Calculated properties

Bi2Sb4Se2Te7 (space group No. 8), +3% equibiaxial strain in (100) / PET-MAD-S 1.6+D3(BJ) (machine-learned potential) / mean atomic volume: 33.7 Å3/atom
SnSi7 (space group No. 6) / PET-OMat-S (machine-learned potential) / mean atomic volume: 22.1 Å3/atom
HfZr2TiSi4 (space group Pmm2) / DFT-LDA / mean atomic volume: 16.5 Å3/atom
1T-TiTe2 (space group No. 164) / DFT-LDA / mean atomic volume: 24.7 Å3/atom [expt.: volume = 26.76 Å³/atom (diffraction)]
NbW (space group R-3m) / PET-OMAD-S (machine-learned potential) / mean atomic volume: 17.0 Å3/atom
Cs2PbSnF6 (space group No. 123) / SevenNet-0 (machine-learned potential) / mean atomic volume: 22.9 Å3/atom
ZrAs (space group No. 216) / DFT (PBEsol) / mean atomic volume: 26.9 Å3/atom [expt.: ZrAs (P63/mmc): volume = 20.16 Å³/atom (diffraction)]
Heusler LiAg2In, -1% [111] uniaxial strain / DFT (PBE) / mean atomic volume: 18.3 Å3/atom [expt.: unstrained LiAg2In (Fm-3m): volume = 17.72 Å³/atom (diffraction)]